Q: What does r²SCAN give for HgTl₂Cl₂ in I4/mmm (remark: without LO-TO splitting)?
A: The highest zone-center phonon is 142 cm-1.

Q: What does r²SCAN give for BaAl2O4 in P6322 (-1.5% uniaxial strain along [1-100])?
A: The computed smallest direct gap is 4.732 eV.
In experiments on BaAl2O4 (P63), the optical gap is 6.5 eV (roughly, at 10 K, by ultraviolet excitation spectroscopy, on a powder).

Task: estimate the GGA-PBEsol result for SrCdZn₂Si₂ in P3̄m1.
Answer: formation energy -0.14 eV/atom

Q: What does r2SCAN+rVV10 give for TiMoNi in I4mm?
A: The resistivity times mean free path, ρλ (in the basal plane) is 10.17 10⁻¹⁶ Ω m² and the resistivity times mean free path, ρλ (along c) is 16.40 10⁻¹⁶ Ω m².

Task: estimate the r2SCAN+D3(BJ) result for MgHg4S4Se in R3m.
Answer: computed band gap 0.22 eV

Task: estimate the OFR2 result for Zr₂Ti₂GeSi in P4mm (+2% biaxial strain in the (001) plane).
Answer: density of states within about 0.2 eV of the Fermi level 0.866 states/eV per atom, energy relative to the unstrained cell 11.12 meV/atom and mean in-plane stress, positive in tension 4.944 GPa

Q: What does r²SCAN give for Cs₂KYNb₂O₈ in P3m1?
A: The electron effective mass is 0.97 m_e.

Q: What does DFT-LDA give for RbCuSe in P6₃/mmc?
A: The volume is 24.0 Å³/atom.